| formula | symmetry | case | method | calculated minimum vertical band gap [eV] | experiment |
|---|---|---|---|---|---|
| AsSbSeTe2 | - | sheet | PBEsol | 0.663 | - |
| anatase-type O2Zr | - | - | PBE | 4.170 | O2Zr (monoclinic, P21/c): smallest direct gap 5.3 eV (electron energy loss spectroscopy) |
| InTe | C2/m, No. 12 | (001) plane strained biaxially by -4.5% | PBEsol+D3(BJ) | 0.398 | unstrained InTe (tetragonal TlSe-type, I4/mcm): band gap 0.4 eV (77 K, scanning tunnelling spectroscopy) |
| LuO3Y | P3m1, No. 156 | (11-20) plane strained biaxially by +1% | HSE06@PBE | 5.849 | - |
| Pb2ZrTiO6 | I4mm | -1.6% biaxial strain in the (001) plane | PBEsol | 2.749 | - |
| Br2Cs4FH | Cmmm, No. 65 | (010) plane strained biaxially by -3.6% | HSEsol | 4.469 | - |
| HNaO5Zr2 | Cm, No. 8 | - | HSEsol | 4.667 | - |
| Cl6InK3 | Fm-3m, No. 225 | 4.5 GPa | HSE06@PBE | 5.736 | - |
| wurtzite AlN | P6_3mc, No. 186 | +1% biaxial (0001) strain at constant perpendicular cell length | PBEsol | 3.889 | unstrained AlN (wurtzite, P63mc): band gap 6.2 eV (300 K, direct) |
| AgCl6Cs2Y | Fm-3m, No. 225 | (001) plane strained biaxially by -2% | HSE06@PBE | 5.698 | - |
| CO2 | P6_222, No. 180 | - | WC | 6.386 | - |
| alpha-Al2O3 | R-3c | - | GLLB-SC | 9.611 | band gap 8.8 eV (α, 300 K) |
| YScTa2O8 | P2 | - | HSEsol | 5.768 | - |
| MgGeO3 | C2/m | - | PBE | 2.784 | MgGeO3 (Pbca): optical gap 5.68 eV (polycrystal, 295 K, diffuse reflectance) |
| C2N2S2Sr | C2/c, No. 15 | - | PBE | 3.762 | - |
| Mo3SeTe7W | P3m1, No. 156 | +3% [11-20] uniaxial strain | HSE06@PBE | 1.032 | - |
| Al3AsP2 | Imm2, No. 44 | - | HSE06 | 2.316 | - |
| AsS9Sb2Tl9 | P3m1, No. 156 | (11-20) plane strained biaxially by +3% | GLLB-SC | 3.040 | - |
| Li4PCl | R-3m | - | GW (G0W0 from PBE) | 1.880 | - |
| CaS | Fm-3m, No. 225 | in the unit cell of SrS | r2SCAN | 3.802 | unstrained CaS (phase not stated): smallest direct gap 5.34 eV (2 K, at X) |
| MoSeTe3W | P3m1, No. 156 | (0001) plane strained biaxially by -1% | rSCAN | 0.819 | - |
| CdI2-type NiO2 | - | +1.5% biaxial (0001) strain at constant perpendicular cell length | HSE06 | 2.409 | - |
| ScAl3O6 | P-3m1 | -2% biaxial strain in the (0001) plane | GW (G0W0 from PBE) | 6.845 | - |
| AsIMg2 | R3m, No. 160 | - | LDA | 0.591 | - |